Computed values

[LDA] CsRbPbCl6 (F-43m): calculated band gap = 0.9 eV
[HSE06@PBE] LiBGeO4 (I-4), +3% shear strain between [110] and [001]: calculated band gap = 6.4 eV
[r2SCAN+rVV10] tetragonal Al4YN5 (I4/mmm): calculated band gap = 1.1 eV
[HSE06@PBE] trigonal Zr2HfPb3O9 (P3m1), (0001) in-plane biaxial strain of +3%: calculated band gap = 4.0 eV
[GGA-PBE] monoclinic Mo2W3HfN6 (C2/m), P = 2 GPa: calculated band gap = 0.0 eV
[GGA-PBE] tetragonal ZrHfGe2O8 (I-4): calculated band gap = 3.8 eV
[GGA-PBE] monoclinic ZrHfO4 (P21/c), (001) in-plane biaxial strain of +1.5%: calculated band gap = 3.7 eV
[PBEsol+D3] CaSO4 (F-43m), at 2 GPa: calculated band gap = 5.3 eV
[AM05] rock-salt ZrC (Fm-3m): calculated band gap = 0.0 eV
[optB88-vdW] CrCoS2Br2, 2D slab: calculated band gap = 0.0 eV
[GLLB-SC] trigonal ScGe2SbTe5 (P3m1) (remark: doubtful: the k-points may have missed a band edge, or a crossing of bands): calculated band gap = 0.7 eV
[HSE06@PBE] orthorhombic GeSiO4 (Cmmm), +1.5% [001]/[010] shear strain: calculated band gap = 4.6 eV
[PBE0@PBE] zircon-type YAsO4 (I41/amd): calculated band gap = 6.4 eV
[HSE06] tetragonal Ta2CdO6 (P42/mnm): calculated band gap = 4.2 eV
[PBE+D3(BJ)] rhombohedral In2S3 (R-3c), (11-20) in-plane biaxial strain of +1.5%: calculated band gap = 0.5 eV; vs measured: unstrained In2S3 (I41/amd): band gap 2.12 eV (powder, optical characterisation)
[HSE06@PBE] GaAlO3 (R3c), -2% uniaxial strain along [0001]: calculated band gap = 5.4 eV; vs measured: GaAlO3 (alloy, R-3c): band gap 6.45 eV (film, XPS energy-loss onset)